DFT results

1. NbN (P6_3mc, No. 186): LDA density of states within about 0.2 eV of the Fermi level 0.292 states/eV per atom, mean Fermi velocity 3.362 10⁵ m/s, energy relative to the WC type structure 472.9 meV/atom
2. Cr4C3N (Pm-3m, No. 221): PBE (remark: not the ground state) density of states within about 0.2 eV of the Fermi level 0.851 states/eV per atom, spin polarisation near the Fermi level 42.12 %, largest spin moment on one atom 1.577 μB
3. HfTaTiO6 (Imm2, No. 44): SCAN density of states within about 0.2 eV of the Fermi level 0.520 states/eV per atom, spin polarisation near the Fermi level 99.18 %, largest spin moment on one atom 0.851 μB
4. FeO (Fm-3m, No. 225), (111) biaxial strain, ε∥ = +2.4%, ε⊥ = 0: PBEsol density of states within about 0.2 eV of the Fermi level 0.650 states/eV per atom, mean Fermi velocity 3.004 10⁵ m/s, spin polarisation near the Fermi level -99.51 %, largest spin moment on one atom 3.547 μB, energy relative to the unstrained cell 14.57 meV/atom, mean in-plane stress, positive in tension 9.587 GPa; vs measured: FeO (Fm-3m): ordered moment = 4.03 μB (for Fe, for the composition Fe₀.₉₉O, at 8 K, by neutron diffraction, on a powder)
5. Ba2LaIrO6 (Fm-3m, No. 225): PBEsol density of states within about 0.2 eV of the Fermi level 0.403 states/eV per atom, spin polarisation near the Fermi level -69.35 %, largest spin moment on one atom 1.122 μB
6. Ni2InSb (P2_1, No. 4), 16 GPa: r2SCAN density of states within about 0.2 eV of the Fermi level 0.377 states/eV per atom
7. PtNi3Si4 (Pm, No. 6), lattice parameters set to PtNi3Ge4 values: PBEsol density of states within about 0.2 eV of the Fermi level 0.314 states/eV per atom
8. ZrPtS2Te2, two-dimensional (2D) nanosheet: r2SCAN density of states within about 0.2 eV of the Fermi level 0.242 states/eV per atom
9. BaHg2As2 (I4/mmm, No. 139), +2.4% strain applied along the [110] axis: WC density of states within about 0.2 eV of the Fermi level 0.217 states/eV per atom, energy relative to the unstrained cell 2.032 meV/atom, uniaxial stress, positive in tension 1.032 GPa
10. Hf2Ti2VN5 (R-3m), -3% uniaxial strain along [11-20]: PBE density of states within about 0.2 eV of the Fermi level 0.449 states/eV per atom, energy relative to the unstrained cell 12.24 meV/atom, uniaxial stress, positive in tension -12.75 GPa
11. AuInNI (R3m): r2SCAN+D3(BJ) density of states within about 0.2 eV of the Fermi level 0.242 states/eV per atom, mean Fermi velocity 2.578 10⁵ m/s
12. PdMoSe4 (P2/m, No. 10), lattice parameters set to PtMoSe4 values: LDA density of states within about 0.2 eV of the Fermi level 0.637 states/eV per atom
13. MoWO5 (Amm2, No. 38): r2SCAN density of states within about 0.2 eV of the Fermi level 0.302 states/eV per atom
14. beta-ErH2 (Fm-3m, No. 225): r2SCAN (remark: doubtful) density of states within about 0.2 eV of the Fermi level 2.188 states/eV per atom
15. TaZrTe4 (P2/m, No. 10): r2SCAN+rVV10 density of states within about 0.2 eV of the Fermi level 0.498 states/eV per atom
16. Pd6Ge2Si (P-62m, No. 189), (0001)-plane biaxial strain: +2.4%: LDA density of states within about 0.2 eV of the Fermi level 0.262 states/eV per atom